[LAK] HfPtSi (space group Pnma), (010) surface, 7.7 Å film (remark: doubtful: it includes the strain energy of another functional's geometry): γ_surf = 2.24 J/m^2
[DFT-PBE] monoclinic HfO₂: volume per atom = 11.6 Å³ per atom [experiment: volume 11.53 Å³/atom (diffraction)]
[DFT-PBEsol] Zn3S2Se (space group R3m), neutral S-on-Se antisite, 24-atom cell: mean outward displacement of first-shell atoms from the defect site = -0.082 angstrom, maximum host-atom displacement Δr_max = 0.095 angstrom
[DFT (r2SCAN)] ScAu2 (space group I4/mmm), (001) surface, 8.8 Å film: work function Φ = 4.79 eV